O'3-NaNiO2: theory against experiment

### Volume
| source | value | notes |
|---|---|---|
| r2SCAN | 9.75 Å³/atom | calculated |
| revPBE+D3 | 9.9 Å³/atom | calculated |
| PBEsol | 9.783 Å³/atom | calculated |
| LDA | 9.279 Å³/atom | calculated |
| PBE | 10.24 Å³/atom | calculated |
| SevenNet-l3i5 (machine-learned potential) | 10.25 Å³/atom | calculated |
| B3LYP | 10.06 Å³/atom | calculated |
| optB88-vdW | 10.03 Å³/atom | calculated |
| r²SCANh | 9.68 Å³/atom | calculated |
| PBEsol, at 300 K with vibrations, on the crystal relaxed again in that | 9.89 Å³/atom | calculated |
| PBE0 | 9.78 Å³/atom | calculated |
| HSE06 | 9.79 Å³/atom | calculated |
| LAK | 9.99 Å³/atom | calculated |
| r²SCAN+D4 | 9.69 Å³/atom | calculated |
| expt. | 9.98 Å³/atom | diffraction |

### Curie-Weiss temperature
| source | value | notes |
|---|---|---|
| r²SCAN+U | 6.3 K | calculated |
| expt. | 36 K | from the magnetic susceptibility, on a powder |

### Density
| source | value | notes |
|---|---|---|
| r²SCAN+U | 4.8 g/cm³ | calculated |
| PBEsol | 4.82 g/cm³ | calculated |
| HSE06+D3 | 5.01 g/cm³ | calculated |
| r²SCAN+U+rVV10 | 4.86 g/cm³ | calculated |
| r2SCAN | 4.83 g/cm³ | calculated |
| r²SCAN+rVV10 | 4.89 g/cm³ | calculated |
| HSE06 | 4.82 g/cm³ | calculated |
| r²SCANh | 4.87 g/cm³ | calculated |
| PBE | 4.608 g/cm³ | calculated |
| expt. | 4.72 g/cm³ | monoclinic low-temperature form |